{"compound": "tetragonal CaTiO3", "space_group": "P4mm", "method": "GW (G0W0 from PBEsol)", "theoretical electronic band gap [eV]": 4.3, "experiment": "CaTiO3 (Pnma): band gap 3.2 eV (powder, 295 K, UV-vis absorption)"}
{"compound": "orthorhombic LiBiMoO6", "space_group": "Imma", "method": "vdW-DF-C09", "theoretical electronic band gap [eV]": 1.3}
{"compound": "hexagonal BaTiIr6Si4", "space_group": "P6/mmm", "method": "DFT-LDA", "theoretical electronic band gap [eV]": 0.0}
{"compound": "NbMoO5", "space_group": "Amm2", "system": "at 6 GPa", "method": "HSEsol", "theoretical electronic band gap [eV]": 0.0}
{"compound": "ZnSiN2", "space_group": "P3m1", "system": "+0.75% biaxial strain in the (0001) plane", "method": "GW (G0W0 from PBE)", "theoretical electronic band gap [eV]": 1.9}
{"compound": "orthorhombic ZrI5", "space_group": "Cmcm", "method": "HSE03", "theoretical electronic band gap [eV]": 0.0}
{"compound": "rhombohedral NiPt", "space_group": "R-3m", "system": "-1.2% uniaxial strain along [0001]", "method": "DFT (PBEsol)", "theoretical electronic band gap [eV]": 0.0, "experiment": "unstrained Pt0.5Ni0.5 (alloy, disordered fcc, Fm-3m): band gap 0 eV (a metal, no gap)"}
{"compound": "alpha-WO3", "space_group": "P4/ncc", "system": "-3% uniaxial strain along [110]", "method": "DFT (PBEsol)", "theoretical electronic band gap [eV]": 1.2, "experiment": "WO3 (P21/c): band gap 2.8 eV (n-type)"}